Calculated properties

## monoclinic CoAsO4 (C2/m, no. 12), biaxial ε∥ = +1.2%, (100) plane
HSE06+D3(BJ) results
calculated direct band gap: 4.461 eV
energy relative to the unstrained structure: 5.126 meV atom⁻¹
⟨σ∥⟩ (tension positive): 6.661 GPa

## monoclinic ordered Cd0.5Hg0.25Zn0.25Se (Cm, no. 8)
DFT (r2SCAN) results
me*: 0.07 m_0

## MgIn2SiO6 (R3)
DFT (r2SCAN) results
softest optical mode frequency at q = 0 (negative if unstable): 147.4 1/cm
⟨ε∞⟩: 3.821
n∞ (orientational average): 1.955
ne − no: -0.062

## TeS2 (R-3m)
GLLB-SC results
calculated band gap Eg: 0.92 eV

## AlB2-type niobium diboride (P6/mmm, no. 191)
PET-MAD-S 1.6 (machine-learned potential) results
ΔEf: -0.78 eV/atom
observed: formation enthalpy -247 kJ/mol (298 K, oxygen bomb calorimetry)

## orthorhombic Ti4PtZn (Cmmm, no. 65), in the Hf4PtZn lattice
DFT (PBEsol) results
average DOS within approximately ±0.2 eV of the Fermi level: 0.981 states/eV per atom

## AlLa2 (P4/mmm)
DFT (PBEsol) results
average DOS within approximately ±0.2 eV of the Fermi level: 1.012 states/eV per atom
unscreened plasma energy averaged over polarisation directions: 3.438 eV
basal-plane Drude plasma energy ħω_p: 3.685 eV
free-carrier plasma energy in the c direction: 2.882 eV
⟨ρλ⟩ (orientational average): 16.38 10⁻¹⁶ Ω m²
in-plane ρ0 × λ (⊥ c): 13.95 10⁻¹⁶ Ω m²

## orthorhombic TiAl3 (titanium trialuminide) (Pmmm, no. 47)
PBEsol+DMFT results
maximum dynamically screened moment of a d shell in the paramagnetic state: 0.178 μ_B
maximum instantaneous local moment of a d shell: 1.659 μ_B
effective mass enhancement: 1.135

## AlTe (Fm-3m), -1.5% uniaxial strain along [001]
DFT-LDA results
volume per atom: 23.5 A^3/atom

## orthorhombic Sr3PdAs4 (Immm, no. 71)
DFT-LDA results
average DOS within approximately ±0.2 eV of the Fermi level: 0.285 states/eV per atom

## hexagonal Sc4SnC2Sb (P-6m2, no. 187)
HSE12s results
calculated band gap Eg: 0.00 eV

## TlGaCl2F4 (C2/m)
DFT (PBEsol) results
remark: doubtful
static relative permittivity: 11.2